First-principles data

Compound; Symmetry; System; Functional; Calculated band gap [eV]; measured
NiAl₃ (nickel trialuminide); No. 166; (112̄0) facet, 4.3 Å thin film; r2SCAN+rVV10; 0.00; bulk NiAl3 (Pnma): band gap 0 eV (metallic, no gap)
cubic tricesium antimonide; No. 225; -; LAK; 1.16; band gap 1.6 eV (DO3)
rock-salt muriate of potash; No. 225; (110) facet, 11.3 Å thin film; DFT (PBE); 4.30; bulk KCl (Fm-3m): band gap 8.5 eV
Br₃Cs₂I₃S; No. 160; -; DFT (r2SCAN); 1.04; -